{"compound": "HfVO4", "system": "(110) film, about 7 Å thick ({100} on the underlying tetragonal axes), with S for the outermost O", "method": "r2SCAN", "work function [eV]": 6.24}
{"compound": "rhombohedral tantalum disulfide", "space_group": "No. 166", "system": "2D form, 4 layers thick", "method": "r2SCAN", "work function [eV]": 5.15, "observed": "TaS2 (P63/mmc): work function 5.6 eV"}
{"compound": "CdI2-type platinum diselenide", "system": "2D form, 5 layers thick", "method": "LDA", "work function [eV]": 5.00}
{"compound": "TiSi", "space_group": "Cmmm", "system": "(100) surface, 7.2 Å film", "method": "rVV10", "work function [eV]": 4.08}
{"compound": "trigonal Re₂Cr", "space_group": "No. 164", "system": "(0001) face, slab thickness = 13.1 Å", "method": "PBE", "remark": "doubtful", "work function [eV]": 5.02}
{"compound": "FeCoO₄", "system": "2D form", "method": "LDA", "work function [eV]": 7.70}
{"compound": "trigonal Mg₂ZnO₃", "space_group": "No. 164", "system": "(101̄0) face, slab thickness = 7.7 Å", "method": "WC", "work function [eV]": 3.87}
{"compound": "rhombohedral HfNbC₂", "space_group": "No. 166", "system": "(101̄0) face, slab thickness = 4.6 Å", "method": "PBEsol", "work function [eV]": 4.22}
{"compound": "Pt2NiCd", "space_group": "C2/m", "system": "(010) surface, 8.3 Å film", "method": "r2SCAN", "work function [eV]": 4.65}
{"compound": "ThCr2Si2-type LaCo2P2", "space_group": "I4/mmm", "system": "(101) surface, 7.1 Å film", "method": "PBEsol", "work function [eV]": 4.25}
{"compound": "CoNiSi2", "space_group": "Pmc21", "system": "(010) surface, 11.5 Å film", "method": "r2SCAN", "work function [eV]": 4.17}
{"compound": "C11b niobium disilicide", "system": "(001) face, slab thickness = 16.4 Å", "method": "r2SCAN", "work function [eV]": 4.22, "observed": "NbSi2 (P6222): work function 4.19 eV (298 K)"}
{"compound": "alpha-MnTe", "space_group": "P63/mmc", "system": "(10-10) surface, 3.7 Å film", "method": "PBE", "remark": "not the ground state", "work function [eV]": 4.53, "observed": "MnTe (P63/mmc): work function 5.14 eV (film, UPS)"}
{"compound": "Zr2Rh", "space_group": "I4/mcm", "system": "(101) surface, 4.2 Å film", "method": "WC", "work function [eV]": 3.07}
{"compound": "Zr₃S₄Se₂", "system": "neutral missing Zr atom (site 2 of 2) in a sheet, calculated in a cell of 27 atoms", "method": "HSE06", "remark": "doubtful", "work function [eV]": 6.77}
{"compound": "monoclinic Fe₂GaAs", "space_group": "No. 4", "system": "(100) face, slab thickness = 9.1 Å", "method": "LDA", "remark": "doubtful", "work function [eV]": 4.72}